Formula; Space group; Case; Method; Result; experiment
trigonal Bi4GeTe7; P-3m1; -; r²SCAN, corrected for spin-orbit coupling; calculated band-gap energy 0.06 eV; band gap 0.17 eV (layered, alternating Bi2Te3 quintuple and GeBi2Te4 septuple layers, PbBi4Te7 type, single crystal, 23 K, ARPES)
orthorhombic ErBiW2O9; Pnma; -; GGA-PBEsol; enthalpy of formation -2.38 eV/atom; -
rhombohedral CsIO3; R3m; -; rev-vdW-DF2; atomic volume 20.0 Å^3/atom; volume 20.37 Å³/atom (296 K, diffraction)
CuAl2-type Mn2B; -; -; vdW-DF3-opt2; atomic volume 8.7 Å^3/atom; volume 9.29 Å³/atom (diffraction)
tetragonal DyVO4; I4_1/amd; -; RPBE; "elastic stiffness constant C33 277 GPa; elastic stiffness constant C44 42.8 GPa; elastic stiffness constant C66 19.3 GPa"; C66 15 GPa (tetragonal I4_1/amd, 298 K, Brillouin scattering)
Sc3CrO6; R-3; -; r²SCAN+D4; enthalpy of formation -3.57 eV/atom; -
fcc Ir; Fm-3m; -; r²SCAN+D4; "longitudinal elastic wave velocity 5.62 km/s; transverse speed of sound 3.29 km/s; Debye temperature θD 448 K"; longitudinal speed of sound 5.416 km/s (cubic, 0 K), transverse speed of sound 3050 m/s (fcc), Debye temperature 420 K (calorimetric, limit T to 0 K)
inverse perovskite LiBaF3; -; -; PBE+D3; enthalpy of formation -3.58 eV/atom; -
cubic Rb2TeBr6; -; lattice parameters and atomic positions from r2SCAN+rVV10; PBE0; calculated direct band gap 3.39 eV; -
tetragonal TiAu2; I4/mmm; -; rVV10; "length of lattice vector a 3.485 Å; lattice constant c 8.719 Å"; a = 3.43 Å
monoclinic K3SmAs2S8; C2/c; -; r²SCAN+rVV10; atomic volume 27.0 Å^3/atom; volume 27.49 Å³/atom (220 K, diffraction)
monoclinic Mo2S3; P2_1/m; -; vdW-DF2; atomic volume 18.5 Å^3/atom; volume 16.48 Å³/atom (diffraction)